Simulation summary

compound & space group & system & expt. & method & remark & result \\
\hline
Au1 Si3 Sr2 & Pmma, #51 & - & - & r2SCAN meta-GGA & - & volume per atom 24 A^3/atom \\
K1 O6 Te2 & R$\bar{3}$m, #166 & - & K1 O6 Te2 (C2/m): volume 14.34 Å³/atom (diffraction) & r2SCAN meta-GGA & - & volume per atom 15 A^3/atom \\
Ag2 Ga1 Zn1 & Pmm2, #25 & (102)-oriented surface & - & r²SCAN+rVV10 & - & surface energy per unit area 1.0 J/m^2 \\
Ca1 Co2 O4 & P2/m, #10 & - & - & r²SCAN+rVV10 & - & crystallographic density D$_x$ 5.02 g cm⁻³; E$_{compound}$ − E$_{competing}$ phases 75 meV atom⁻¹; cohesion energy 5.29 eV/atom \\
H1 Lu1 O1 & P2$_1$/c, #14 & - & - & r2SCAN meta-GGA & - & computed VBM–CBM gap 4.0 eV \\
S1 Te2 Zn3 & Cmc2$_1$, #36 & - & - & r²SCANh & - & computed minimum direct band gap 2.64 eV; bandgap calculated with spin–orbit coupling (SOC) 2.45 eV; crystallographic density D$_x$ 5.30 g cm⁻³; E$_{compound}$ − E$_{competing}$ phases 33 meV atom⁻¹ \\
norbergite-type Al$_3$BO$_6$ & - & - & - & DD-r²SCANH & - & excess of the smallest direct bandgap over the fundamental bandgap at the DD-r2SCANH level 0.15 eV \\
Al1 Cd2 Li1 Te4 & Pmn2$_1$, #31 & - & - & at 0 K, r²SCAN+rVV10 & - & maximum r$_{ij}$^S 4.45 pm/V; n³r^S in the optimum orientation 72.9 pm/V; maximum clamped EO figure of merit n³r/ε$_r$ (ε$_r$ in the field direction) 7.91 pm/V \\
Ba6 Cu3 Sb1 Sn3 Te16 & R3c, #161 & temperature: 300 & - & r2SCAN meta-GGA & - & LTC in the direction of easiest heat flow at 300 K from the phonon Boltzmann equation at the r2SCAN level 0.49 W/mK; r2SCAN-BTE orientationally averaged lattice thermal conductivity at 300 K in the isotopically pure limit 0.44 W/mK; Γ$_{4ph}$/Γ$_{total}$ of heat-carrying phonons at 300 K (r2SCAN, BTE) 8.2 %; phonon mean free path at 50% cumulative lattice thermal conductivity at 300 K (BTE, r2SCAN) 35.8 nm; lattice thermal conductivity along the a axis at 300 K from the Boltzmann transport equation with r2SCAN 0.41 W/mK; r2SCAN lattice thermal conductivity κ$_L$ in the b direction at 300 K from the phonon Boltzmann equation 0.41 W/mK \\
AgTe4 & C2 & - & - & r²SCAN+rVV10 & - & crystallographic density D$_x$ 6.59 g cm⁻³; E$_{compound}$ − E$_{competing}$ phases 21 meV atom⁻¹; cohesion energy 2.64 eV/atom \\
Mo1 O3 & P$\bar{6}$2m, #189 & - & Mo1 O3 (orthorhombic, Pnma): formation enthalpy -745 kJ/mol (298 K) & r²SCAN+rVV10 & - & formation energy from the elements -2.1 eV/atom \\
N26 Sc20 Zr7 & R$\bar{3}$m, #166 & - & - & r2SCAN meta-GGA & - & CIELAB chroma C*$_{ab}$ 32; CIELAB L* 43; a* (CIE 1976 L*a*b*) 29; b* value -13; minimum principal-axis plasma energy ħω_p,min 2.61 eV; second-largest principal plasma energy ħω_p as a fraction of the largest 1 \\
ZrNb2 & P-3m1 & - & - & r2SCAN meta-GGA & - & volume per atom 20 A^3/atom \\
O1 Sc2 & Pn$\bar{3}$m, #224 & - & - & r2SCAN meta-GGA & - & crystallographic density D$_x$ 3.16 g cm⁻³; cohesion energy 5.59 eV/atom; density of states at the Fermi level 0.828 per eV per atom \\
TlNbS3 & Pnma & temperature: 600, bands: hse06, doping: 19 & - & r²SCAN's bands fitted to HSE06's (with spin-orbit coupling) & - & signed HSE06+SOC energy gap of the underlying bands (negative = overlap) 0.87 eV \\
Bi1 Ga3 In1 K1 Na3 Sb15 & Pm, #6 & - & - & HSE06 hybrid DFT & - & computed minimum direct band gap 0.64 eV \\
B2 C2 Y1 & P4/mbm, #127 & - & - & r²SCAN, from the optical spectrum & - & Drude plasma frequency 5.21 eV \\
As4 F1 O8 Ta1 & P4mm, #99 & - & - & HSE06 hybrid DFT & - & ε(0) 8 \\
F6 K5 Mn1 Nb1 O5 Zr1 & P$\bar{4}$2$_1$m, #113 & (110)-oriented surface & - & r²SCAN+U+rVV10 & may be polar & surface energy per unit area 0.8 J/m^2 \\
Cd1 Cs6 In6 Sn6 & R$\bar{3}$, #148 & (11$\bar{2}$0)-oriented surface & - & r2SCAN meta-GGA & - & valence band maximum below the vacuum level 2.1 eV \\
B6 Bi1 O12 Sb1 & P2, #3 & - & - & r²SCANh & - & ε(0) 10 \\
Bi2 Ca1 Li2 & P$\bar{3}$m1, #164 & - & - & r²SCAN, from the optical spectrum & - & Drude plasma frequency 4.20 eV \\
Be1 Ge1 Se3 & Cc, #9 & bands: hse06, direction: fastest, kelvin: 300, field: 100, length: 50 & - & ensemble Monte Carlo (on r²SCAN's valleys corrected by HSE06) & with couplings borrowed from higher states & peak electron drift velocity 1.29 10⁷ cm/s; electric field to reach 90% of the maximum electron drift velocity 47 kV/cm; electron drift velocity reduction from E$_{peak}$ to 2E_peak 14 %; electron v$_d$ (100 kV/cm) 1.25 10⁷ cm/s; mean electron energy ⟨E⟩ (F = 100 kV/cm) 0.262 eV; mean electron velocity over the first 50 nm of travel (E = 100 kV/cm) 1.63 10⁷ cm/s \\
Hf1 O3 Sr1 & R$\bar{3}$c, #167 & - & Hf1 O3 Sr1 (orthorhombic perovskite, Pnma): density 7.6 g/cm³ & r2SCAN meta-GGA & - & crystallographic density D$_x$ 7.61 g cm⁻³; E$_{compound}$ − E$_{competing}$ phases -44 meV atom⁻¹; cohesion energy 6.98 eV/atom \\